Simulation summary

Within PET-MAD-S 1.6 (machine-learned potential), NbAsO5 [P4/nmm, #129] is found to have an atomic volume of 13.0 Å3/atom. Within mBEEF, TiTa2Sr3O9 [P-3m1, #164] (-1.6% uniaxial strain along [11-20]) is found to have an atomic volume of 12.7 Å3/atom. In experiments on NiLaO3 (R-3c), the volume is 11.25 Å³/atom (diffraction). Within r2SCAN, NiLaO3 [R-3c, #167] is found to have an atomic volume of 11.1 Å3/atom. C10H5ClF2N2OS [P-1] was studied in rVV10, where its calculated band-gap energy equals 2.62 eV. Sn8AuNi7 [P-3m1, #164] was studied in WC, where its electronic DOS in a window of about ±0.4 eV centered on the Fermi energy equals 0.484 states/eV per atom. Sc2FeGa4Sn2 [I4/mmm] was studied in PBEsol (remark: doubtful), where its electronic DOS in a window of about ±0.2 eV centered on the Fermi energy equals 0.268 states/eV per atom. Within r2SCAN, Sc4PTeSeS [P2/m, #10] is found to have a formation energy from the elements of -1.79 eV atom⁻¹. Within r2SCAN+D3(BJ), MoF6 [Im-3m, #229] (at 6 GPa) (remark: doubtful) is found to have an average electron effective mass of 4.61 mₑ. Within LDA, GeBiSe3 [R-3, #148] is found to have an atomic volume of 25.9 Å3/atom. Within r2SCAN, InCoCa [Pnma, #62] is found to have a d_max from Ca to its first coordination shell of 3.295 Å. Within r2SCAN, KO [Cmce, #64] (-0.75% uniaxial strain along [100]) is found to have an average electron effective mass of 1.00 mₑ. Within PET-MAD-S 1.6 (machine-learned potential), CdRhIrTi [F-43m, #216] is found to have a C44 of 88.33 GPa, a Poisson's ratio (Voigt–Reuss–Hill average) of 0.355, an aggregate compressional wave velocity VP of 4.831 km s⁻¹, a transverse elastic wave velocity in the polycrystal of 2.290 km s⁻¹ and a Debye temperature (elastic) of 308.0 K. beta-Li3PO4 (-3% uniaxial strain along [100], other dimensions held) was studied in mBEEF, where its energy difference ΔE with respect to the unstrained lattice equals 4.578 meV atom⁻¹ and its longitudinal stress in uniaxial tension (+) or compression (−) equals -5.031 GPa. Within LDA, InRhF6 [R-3] is found to have a G_VRH of 28.53 GPa, a Young's modulus (Voigt–Reuss–Hill average) of 75.39 GPa, a C11 of 99.28 GPa, a C12 of 42.76 GPa and a C13 of 62.27 GPa. As measured, unstrained CdSiP2 (I-42d) has a band gap of 2.2 eV. Within OFR2, CdSiP2 chalcopyrite (-0.75% biaxial strain in the (001) plane) is found to have a calculated band-gap energy of 1.50 eV. Within EAM (force field), NiFe5Co4 [P2/m, #10] (remark: doubtful) is found to have an atomic volume of 11.4 Å3/atom. Hf2Zr2SSe7 [P3m1] (on the lattice of Hf2Ti2SSe7) was studied in HSE06 (remark: doubtful), where its calculated band-gap energy equals 0.41 eV. Within rev-vdW-DF2, Zr2PtS4Se2 [Cm] is found to have a harmonic mean of the directional hole effective masses of 0.450 mₑ. SrGaTaO5 [C2/c] was studied in PBEsol, where its average electron effective mass equals 0.66 mₑ. Within LDA, CdUBa2O6 [Fm-3m, #225] is found to have a calculated band-gap energy of 1.87 eV. Within vdW-DF-C09, MoSrF6 [R-3, #148] is found to have an electronic DOS in a window of about ±0.2 eV centered on the Fermi energy of 0.974 states/eV per atom, an electron spin polarization in an energy window around EF of 100 % and a largest single-site spin moment (m_max) of 1.544 Bohr magnetons. Within TM, K3InH2F4 [C2/m] (remark: doubtful: it includes the strain energy of another functional's geometry) is found to have a formation energy from the elements of -1.97 eV atom⁻¹. Within MACE-MPA-0 (machine-learned potential), AuMgB4 [P6/mmm, #191] is found to have a formation energy from the elements of 0.21 eV atom⁻¹. Within PET-OMAD-S (machine-learned potential), AlPt2Ti [Fm-3m, #225] is found to have an atomic volume of 14.9 Å3/atom. Within optPBE-vdW, C10H10Cl2HgN6O2 [P-1] is found to have a calculated lowest direct band-gap energy E_dir of 2.436 eV. NiCo3Zr2 [R-3m, #166] was studied in r2SCAN, where its atomic volume equals 13.4 Å3/atom. MoNbSi3C5 [P3m1, #156] was studied in SevenNet-l3i5 (machine-learned potential) (remark: without LO-TO splitting), where its highest Γ-point phonon frequency equals 864 1/cm. Within PBEsol, HgCd7Se7Te [P3m1, #156] is found to have an atomic volume of 29.1 Å3/atom. Within WC, Ir3Mo [P63/mmc, #194] (+3% uniaxial strain along [1-100]) is found to have a calculated band-gap energy of 0.00 eV. Within Stillinger-Weber (force field), Cd6S5Te [R3, #146] is found to have an atomic volume of 26.2 Å3/atom. Within MACE-MPA-0 (machine-learned potential), Ba4Si2N4Br2ICl [P1, #1] (remark: without LO-TO splitting) is found to have a highest Γ-point phonon frequency of 1142 1/cm. TaPtSe4 [C2/m, #12] was studied in rev-vdW-DF2, where its electronic DOS in a window of about ±0.2 eV centered on the Fermi energy equals 0.551 states/eV per atom.